First-principles data

Sc$_2$SeTe$_2$ (R3m) ((0001) in-plane biaxial strain of -1.2%) was studied in r2SCAN+rVV10, where its lattice parameter a equals 3.982 Å, its c equals 60.05 Å, its mass density equals 5.125 g/cm3, its mean nearest-neighbour (NN) spacing equals 2.800 Å, its min. Se–1NN distance equals 2.620 Å and its longest center-to-vertex distance in the Se coordination polyhedron equals 2.866 Å.

As measured, Tb2Ni2Sn (P4/mbm) has a = 7.326, c = 3.717 Å (single crystal, single-crystal X-ray diffraction). Tb2Ni2Sn (P4/mbm) was studied in PBE, where its lattice parameter a equals 7.384 Å and its c equals 3.678 Å.

When C7H7ClO4 (P-1) is measured, a = 3.729, b = 8.243, c = 13.056 Å (single crystal, 120 K, single-crystal diffraction, on the paper's own axes). C$_7$H$_7$ClO$_4$ (P$\bar{1}$) ((010) in-plane biaxial strain of +3%) was studied in HSE06+D3, where its lattice parameter a equals 3.880 Å, its lattice parameter b equals 7.923 Å, its c equals 13.38 Å, its mass density equals 1.564 g/cm3, its mean nearest-neighbour (NN) spacing equals 1.147 Å and its min. Cl–1NN distance equals 1.721 Å.

When unstrained CdS (Fm-3m) is measured, a = 5.464 Å (powder). When unstrained CdS (greenockite, hexagonal, P63mc) is measured, the density is 4.82 g/cm³. Within HSE06, rock-salt CdS (Fm$\bar{3}$m) ((111) in-plane biaxial strain of +3.6%) is found to have a lattice parameter a of 5.536 Å, a mass density of 5.672 g/cm3, a mean nearest-neighbour (NN) spacing of 2.768 Å, a min. S–1NN distance of 2.768 Å, a longest center-to-vertex distance in the S coordination polyhedron of 2.768 Å and a relative change in the (111) interplanar spacing of -3.096 %.

Within HSE06, the Cs-K-In-Bi compound CsKInBi (R3m) (at 2 GPa) is found to have a lattice parameter a of 5.155 Å, a c of 20.53 Å, a mass density of 5.227 g/cm3, a mean nearest-neighbour (NN) spacing of 3.322 Å, a min. Cs–1NN distance of 3.523 Å and a longest center-to-vertex distance in the Cs coordination polyhedron of 3.774 Å.

Within r2SCAN, the Ca-Au-Ga compound CaAuGa$_6$ (P4/mmm) ((001) in-plane biaxial strain of -3%) is found to have a lattice parameter a of 4.277 Å, a c of 8.390 Å, a mass density of 7.090 g/cm3, a mean nearest-neighbour (NN) spacing of 2.640 Å, a min. Ca–1NN distance of 3.264 Å and a longest center-to-vertex distance in the Ca coordination polyhedron of 3.420 Å.

Within r2SCAN, indium aluminum nitride (InAl$_5$N$_6$) (P3m1) ((0001) in-plane biaxial strain of -1%) is found to have a lattice parameter a of 3.137 Å, a c of 15.54 Å, a mass density of 4.186 g/cm3, a mean nearest-neighbour (NN) spacing of 1.899 Å, a min. In–1NN distance of 2.055 Å and a longest center-to-vertex distance in the In coordination polyhedron of 2.190 Å.

Within HSE06+D3, C$_2$ZnN$_2$S$_2$ (C2/m) (at 0.5 GPa) is found to have a lattice parameter a of 11.93 Å, a lattice parameter b of 3.511 Å, a c of 5.622 Å, a mass density of 2.562 g/cm3, a mean nearest-neighbour (NN) spacing of 1.489 Å and a mean first-shell distance at the S site of 1.661 Å.

the Nb-W-Co compound NbWCo$_{10}$ (P312) (at 1.5 GPa) was studied in r2SCAN, where its lattice parameter a equals 4.392 Å, its c equals 8.268 Å, its mass density equals 10.41 g/cm3 and its mean nearest-neighbour (NN) spacing equals 2.491 Å.

Within HSE06, barium copper cadmium telluride (Ba$_2$Cu$_2$Cd$_2$Te$_5$) (P1) (at 0.5 GPa) is found to have a lattice parameter a of 7.846 Å, a lattice parameter b of 9.175 Å, a c of 11.03 Å, a mass density of 6.019 g/cm3, a mean nearest-neighbour (NN) spacing of 2.812 Å and a min. Cd–1NN distance of 2.771 Å.

lithium ruthenium oxide (LiRuO$_3$) (R$\bar{3}$c) was studied in r2SCAN, where its lattice parameter a equals 5.073 Å, its c equals 12.96 Å, its mass density equals 5.384 g/cm3 and its mean nearest-neighbour (NN) spacing equals 1.896 Å.

Within PBEsol, the Co-Ag-Cu compound Co$_3$Ag$_2$Cu$_2$ (Cm) (at 10 GPa) is found to have a lattice parameter a of 11.00 Å, a lattice parameter b of 2.573 Å, a c of 6.247 Å, a mass density of 10.37 g/cm3, a mean nearest-neighbour (NN) spacing of 2.454 Å and a min. Cu–1NN distance of 2.405 Å.

In the lab, Ag2ZnSiS4 (monoclinic, Pc) at ambient pressure shows a density of 4.366 g/cm³ (calculated from X-ray cell). wurtz-kesterite Ag$_2$ZnSiS$_4$ (at 1.5 GPa) was studied in HSE06, where its lattice parameter a equals 6.399 Å, its lattice parameter b equals 6.543 Å, its c equals 10.12 Å, its mass density equals 4.401 g/cm3, its mean nearest-neighbour (NN) spacing equals 2.248 Å and its min. Zn–1NN distance equals 2.325 Å.

the Co-Pd compound Co$_4$Pd$_3$ (C2/m) (ferromagnetic) was studied in PBEsol, where its lattice parameter a equals 11.01 Å, its lattice parameter b equals 2.624 Å, its c equals 6.358 Å, its mass density equals 10.63 g/cm3, its mean nearest-neighbour (NN) spacing equals 2.458 Å and its β angle of the conventional unit cell equals 109.3 deg.

CuCo2Sn2 (Pmma) (-0.8% biaxial strain in the (100) plane) was studied in PBEsol, where its lattice parameter a equals 5.198 Å, its lattice parameter b equals 4.033 Å, its c equals 7.021 Å, its mass density equals 9.450 g/cm3, its mean nearest-neighbour (NN) spacing equals 2.519 Å and its min. Sn–1NN distance equals 2.489 Å.

Within PBEsol, the Ru-Rh-Co compound RuRhCo$_6$ (Pmm2) ((001) in-plane biaxial strain of -1%) is found to have a lattice parameter a of 2.524 Å, a lattice parameter b of 7.910 Å, a c of 4.449 Å, a mass density of 10.42 g/cm3, a mean nearest-neighbour (NN) spacing of 2.430 Å and a min. Rh–1NN distance of 2.519 Å.